Formula, Symmetry, System, experimental value, Method, Remark, Result
cubic perovskite SnBaO3, -, -, band gap 3.1 eV (perovskite), WC, -, calculated widest gap near the Fermi level 0.484 eV; calculated gap between filled and empty levels 0.484 eV
NdRh2Ge2, I4/mmm, -, -, MS1, -, calculated band gap 0.0 eV
Al2CuPtRu2, Cmmm, "(1 0 0) face, slab thickness = 8.3 Å", -, HISS+SOC, -, calculated band gap 0.0 eV
YScAuAg, P4mm, "(110) surface, 9.7 Å film", -, DFT (r2SCAN), -, surface energy 1.1 J/m2
AlZnLa, C2/m, -, -, DFT (r2SCAN), -, energy of formation -0.5 eV/atom
orthorhombic Mn2Ca3O7, Cmc2_1, "Cl_{O} (site 3 of 4), substitution level 1/28", -, PBEsol+DMFT, not the ground state, largest lasting moment of a d shell in the paramagnet 3.094 μB; largest instantaneous moment of a d shell 3.293 μB
Ga3NbTi4, I4/mcm, -, -, DFT (PBEsol), without LO-TO splitting, top optical phonon 301 cm-1
In2SnTe, I-42d, "neutral In-on-Sn antisite, 32-atom cell", -, HSEsol, doubtful, net spin moment of the cell 3 μB
D011 Al3Ni, -, "Fe_{Al} (3-fold site), 4.17% Fe substitution", -, HSE03, -, density of states within about 0.4 eV of the Fermi level 0.273 states/eV per atom; spin polarisation near the Fermi level -1.55 %; net spin moment of the cell 2.825 μB; largest spin moment on one atom 2.897 μB
MnCdBr4, R-3m, "H_{i}[0], supercell size: 24 atoms", -, hybrid DFT (HSE06), -, calculated widest gap near the Fermi level 2.801 eV; calculated gap between filled and empty levels 2.801 eV; net spin moment of the cell 19 μB; largest spin moment on one atom 4.577 μB
SnFBr, P2_1/m, -, -, HSEsol, -, calculated smallest direct gap 3.512 eV
ZnCu2SiS4, Pmn2_1, "Te_{Zn}, substitution level 1/4", "undoped ZnCu2SiS4 (orthorhombic, wurtzite-derived, Pmn21): band gap 3.04 eV", mBEEF, -, calculated widest gap near the Fermi level 0.903 eV; calculated gap between filled and empty levels 0.903 eV
ZnCaOS, P6_3mc, "(11-20) face, slab thickness = 7.5 Å", bulk ZnCaOS (P63mc): band gap 3.7 eV (experimental value quoted from Sambrook et al. 2007), DFT-LDA, -, calculated band gap 2.7 eV
Fr2HCl, R-3m, "Fr_{i}[0], supercell size: 28 atoms", -, hybrid DFT (HSE06), doubtful, net spin moment of the cell 1 μB
SnGaMg14, P4/mmm, "Ga_{Mg}[0] (site 4 of 5), supercell size: 32 atoms", -, BLYP, -, density of states within about 0.4 eV of the Fermi level 0.426 states/eV per atom
H2InAsO5, P-1, "Zn substituting for In, 1 in 4", -, DFT (r2SCAN), -, lattice constant a 5.473 Å; lattice constant b 5.669 Å; lattice constant c 6.742 Å; mean distance from the doped site to its 6 nearest neighbours 2.111 Å; change in volume per atom -1.836 %